Formula & Symmetry & Case & experiment & Method & Remark & Result \\
\hline
BaAlAs$_2$O$_8$ & P$\bar{3}$m1, No. 164 & on the lattice of BaAlP2O8 & - & PBEsol & without LO-TO splitting & highest optical phonon frequency at Γ 1044 cm⁻¹ \\
ordered In$_{0.4}$Ga$_{0.6}$As & I$\bar{4}$m2, No. 119 & - & In0.4Ga0.6As (alloy, F-43m): band gap 0.9 eV (polycrystal, direct, n-type, extrapolated to 0 K, optical absorption) & HISS+SOC & - & calculated smallest direct gap 0.964 eV \\
NaIrS$_2$ & P6$_3$/mmc, No. 194 & - & - & PET-OMAD-S (machine-learned potential) & - & G$_H$ 32.23 GPa; isotropic Young's modulus in the Voigt–Reuss–Hill (VRH) scheme 84.73 GPa; single-crystal elastic constant C11 179.7 GPa; single-crystal elastic constant C12 62.41 GPa; single-crystal elastic constant C13 39.19 GPa; single-crystal elastic constant C33 90.94 GPa \\
Cd3ZnSTe3 & P3m1 & - & - & HSE06 & - & average volume per atom 31.2 Å3/atom \\
Sn$_2$Ge$_3$SiN$_8$ & R3m, No. 160 & +1.5% uniaxial strain along [0001] & - & r²SCANh & - & calculated bandgap 2.53 eV \\
GeS$_2$ & I$\bar{4}$2d, No. 122 & - & volume 22.88 Å³/atom (diffraction) & PBEsol & - & average volume per atom 23.3 Å3/atom \\
delafossite PdCoO$_2$ & - & at 7.5 GPa & PdCoO2 (R-3m): plasma energy 4.13 eV (in the basal plane, at 295 K, from the optical conductivity, on a single crystal); PdCoO2 (R-3m) at ambient pressure: plasma energy 0.285 eV (single crystal, along c, 295 K, polarized reflectance) & PBEsol & - & DOS within ~0.2 eV of E$_F$ 0.144 states/eV per atom; free-carrier plasma energy averaged over all directions 3.726 eV; ab-plane unscreened plasma frequency 4.558 eV; orientationally averaged ρλ figure of merit 22.17 10⁻¹⁶ Ω m²; basal-plane ρλ 14.81 10⁻¹⁶ Ω m²; Fermi velocity averaged over the Fermi surface 5.476 10⁵ m/s \\
CCl$_2$F$_2$ & Fdd2, No. 43 & at 3 GPa & - & r²SCAN+D3(BJ) & - & lowest Γ-point phonon frequency excluding acoustic modes (imaginary reported as negative) 16.79 cm⁻¹ \\
NbMoN & P4/nmm, No. 129 & - & - & HISS & - & DOS within ~0.2 eV of E$_F$ 0.235 states/eV per atom \\
CdAuSn & F$\bar{4}$3m, No. 216 & - & - & r2SCAN & - & DOS within ~0.2 eV of E$_F$ 0.302 states/eV per atom; Fermi velocity averaged over the Fermi surface 11.29 10⁵ m/s; free-carrier plasma energy averaged over all directions 6.754 eV; orientationally averaged ρλ figure of merit 13.21 10⁻¹⁶ Ω m² \\
HgZn$_4$Se$_2$Te$_3$ & R3m, No. 160 & -2.4% uniaxial strain along [11-20] & - & PET-OMat-S+D3(BJ) (machine-learned potential) & - & E$_{strain}$ 2.583 meV per atom; uniaxial tensile stress (negative in compression) -1.280 GPa \\
NbRh$_2$Sn & I4/mmm, No. 139 & - & - & PBEsol & - & average volume per atom 15.8 Å3/atom \\